First-principles data

Be1 Mg1 P4 Sn2 [No. 121] | DFT (PBEsol) (remark: without LO-TO splitting) | highest phonon wavenumber at q = 0 (without LO–TO splitting) 553 1/cm
Ru1 V4 W1 [No. 65], biaxially strained by -3% in the (001) plane, cell otherwise fixed | DFT (PBEsol) (remark: without LO-TO splitting) | highest phonon wavenumber at q = 0 (without LO–TO splitting) 367 1/cm
C1 Ca2 Ge2 Os2 [No. 12] | r2SCAN meta-GGA (remark: doubtful: two programs disagree under PBEsol; without LO-TO splitting) | highest phonon wavenumber at q = 0 (without LO–TO splitting) 935 1/cm
1T-CrTe2 [No. 164] | DFT-LDA (remark: without LO-TO splitting) | highest phonon wavenumber at q = 0 (without LO–TO splitting) 240 1/cm
Hf1 Mn1 O3 [No. 148] | HSE06 hybrid DFT (remark: without LO-TO splitting) | highest phonon wavenumber at q = 0 (without LO–TO splitting) 660 1/cm
Bi1 Hg1 P1 [No. 160] | DFT (PBEsol) (remark: without LO-TO splitting) | highest phonon wavenumber at q = 0 (without LO–TO splitting) 235 1/cm
rock-salt ZnO [Fm-3m], -0.5% uniaxial strain along [001] | AM05 (remark: without LO-TO splitting) | highest phonon wavenumber at q = 0 (without LO–TO splitting) 279 1/cm [measured: ZnO (P63mc): highest zone-centre phonon 552 cm⁻¹ (the silent B1 mode, at 10 K, by inelastic neutron scattering, on a single crystal)]
Ag1 Cl5 Li4 [No. 160] | vdW-DF-C09 (remark: without LO-TO splitting) | highest phonon wavenumber at q = 0 (without LO–TO splitting) 439 1/cm
FePt2Ni [P4/mmm], +1% biaxial strain in the (001) plane, other dimensions held | HSE06 hybrid DFT (remark: without LO-TO splitting) | highest phonon wavenumber at q = 0 (without LO–TO splitting) 235 1/cm
Al1 In2 P2 Sb1 [No. 164] | DFT (PBEsol) (remark: without LO-TO splitting) | highest phonon wavenumber at q = 0 (without LO–TO splitting) 275 1/cm
Sr2BN2Br [R-3m] | DFT (PBEsol) (remark: without LO-TO splitting) | highest phonon wavenumber at q = 0 (without LO–TO splitting) 1734 1/cm
Cd3 Hg2 S8 Zn3 [No. 156] | DFT (PBEsol) (remark: without LO-TO splitting) | highest phonon wavenumber at q = 0 (without LO–TO splitting) 332 1/cm